Simulation summary

orthorhombic Nb₃W₃Al₂ (Pmm2, no. 25) by PET-MAD-S 1.6 (machine-learned potential) => incompressibility 174 GPa
orthorhombic Mo₃ReSe₈ (Pmm2, no. 25) by PBE+D3(BJ) => volume per atom 20 Å3/atom
ScSbTe₃, two-dimensional structure by rev-vdW-DF2 => E_vac − E_CBM 4.5 eV
WAl3 (I4/mmm) by DFT-PBEsol => N(E) within ~0.2 eV of EF 0.663 states/eV per atom, mean carrier speed at the Fermi energy 3.923 10⁵ m/s
monoclinic RuNbO₄ (P2₁/c, no. 14) by DFT-PBE => theoretical density 6.435 g/cm3, mean nearest-neighbor separation 1.992 Å, a 4.717 Å, lattice constant b 5.007 Å, lattice parameter c 12.14 Å, conventional unit cell angle β 111.8 deg
Sn2Ge2SeS2Te (Pm), -1.6% uniaxial strain along [001] by DFT (LDA) => me* 0.44 m0
RuNi6Al (P4/mmm) by DFT-PBE => net magnetization 0.5 Bohr magnetons per atom
Al4P2AsSb (Pmm2), +1% uniaxial strain along [010] by PBE+D3 => calculated minimum vertical band gap 0.692 eV
trigonal Cd₅ZnS₃Se₃ (P3m1, no. 156), ε_biax = +1% in the (0001) plane, all other strains zero by PET-OMat-S (machine-learned potential) => strain energy 1.811 meV atom⁻¹, mean in-plane stress (negative in compression) 1.054 GPa
cubic SrTiO3 (Pm-3m), -3% uniaxial strain along [001], other dimensions held by DFT (LDA) (remark: without LO-TO splitting) => highest-frequency Γ mode without LO–TO splitting 645 cm-1 [measured: unstrained SrTiO3 (cubic perovskite, Pm-3m): highest zone-centre phonon = 546 cm⁻¹ (earlier experimental reports)]
B2 CoTi by DFT-PBEsol => volume per atom 13 Å3/atom
orthorhombic Nb₃Mo₂CN₄ (Amm2, no. 38), (001) plane strained biaxially by +1.5% by DFT (r2SCAN) => N(E) within ~0.2 eV of EF 0.208 states/eV per atom
BeCl2 (Fm-3m) by r2SCAN+D3(BJ) => theoretical density 2.517 g/cm3, mean nearest-neighbor separation 2.577 Å, a 5.952 Å, minimum pair distance r_min around Be sites 2.577 Å [measured: BeCl2 (phase not stated): density = 1.9 g/cm³ (298 K)]
Pb2HfTiO6 (R3m) by MS2 => harmonic average of the effective mass of holes over crystal directions 0.590 m0
Cd2Sc2InGaO8 (C2/m), -3% biaxial strain in the (010) plane by WC => me* 0.25 m0
BaHgFeAs2 (F222) by DFT-PBEsol => net magnetization 0.0 Bohr magnetons per atom